DFT results

| Crystal | Symmetry | System | measured | Functional | Remark | V/N [Å³/atom] |
|---|---|---|---|---|---|---|
| Lu4GdNi19B6 | P6/mmm | - | - | PBE+U | - | 11.9 |
| GeSi2N4 | Imma | -1.6% isotropic strain within the (001) plane | - | SevenNet-l3i5 (machine-learned potential) | - | 8.8 |
| MoReS4 | R3m | at p = 1.5 GPa | - | vdW-DF-cx | - | 16.8 |
| CdSnPbBr6 | P312 | at p = 8 GPa | - | DFT-r2SCAN | - | 28.1 |
| PbMg3S2Se2 | Cmmm | - | - | PET-OMat-S (machine-learned potential) | - | 21.9 |
| Zn8S2Se3Te3 | Pm | -3% isotropic strain within the (001) plane | - | Stillinger-Weber (force field) | - | 23.5 |
| Ga3AlO6 | Cm | at p = 2 GPa | - | GFN1-xTB (tight binding) | - | 10.9 |
| Hf3SnO8 | P-4m2 | at 2 GPa | - | DFT-PBEsol | - | 10.9 |
| Co2Ni2GeSi3 | Pm | -1.5% isotropic strain within the (001) plane | - | GFN1-xTB (tight binding) | - | 12.8 |
| face-centered cubic platinum | - | at p = 12 GPa | Pt (Fm-3m) at ambient pressure: volume = 15.08 Å³/atom (diffraction) | SCAN | - | 14.3 |
| KLaZr2O6 | P4/mmm | at p = 2.5 GPa | - | DFT-PBEsol | - | 13.7 |
| w-boron nitride | P63mc | -0.8% isotropic strain within the (11-20) plane | unstrained BN (F-43m): volume = 5.91 Å³/atom (diffraction) | DFT-PBE | - | 5.9 |
| Au2S3 (gold(III) sulfide) | Fdd2 | - | - | RPBE | - | 22.6 |
| Co2NiNb2O8 | C2/c | - | - | PBE+U | - | 11.4 |
| galena (lead sulfide) | - | - | volume = 25.98 Å³/atom (200 K, diffraction) | DFT-PBEsol | - | 25.7 |
| CuPt-ordered GaAlAs2 | R3m | -1.5% [0001] uniaxial strain | - | DFT-PBEsol | - | 22.8 |
| MgCdHg2Se4 | Pmm2 | - | - | PET-MAD-S 1.6 (machine-learned potential) | - | 28.6 |
| hcp Pd | P63/mmc | - | Pd (Fm-3m): volume = 14.75 Å³/atom (diffraction) | DFT-r2SCAN | - | 15.0 |
| CoNiB | Fmmm | at p = 4 GPa | - | MACE-MPA-0 (machine-learned potential) | - | 8.5 |
| Fe2In | Cmmm | - | - | DFT-PBEsol | not the ground state | 14.0 |
| SiO2 (silica) | P6322 | -1.2% isotropic strain within the (0001) plane | unstrained SiO2 (P3221): volume = 12.55 Å³/atom (diffraction) | Tersoff (force field) | - | 16.2 |
| Ti3Nb2VN6 | Amm2 | +1.5% isotropic strain within the (001) plane | - | PET-OMat-S (machine-learned potential) | - | 10.1 |
| cubic lead titanate | Pm-3m | at p = 2.5 GPa | PbTiO3 (P4mm) at ambient pressure: volume = 12.67 Å³/atom (158 K, diffraction) | PET-OMat-S+D3(BJ) (machine-learned potential) | - | 12.1 |
| cubic boron arsenide | F-43m | -2.4% isotropic strain within the (001) plane | unstrained BAs (F-43m): volume = 13.63 Å³/atom (diffraction) | DFT-PBEsol | - | 13.1 |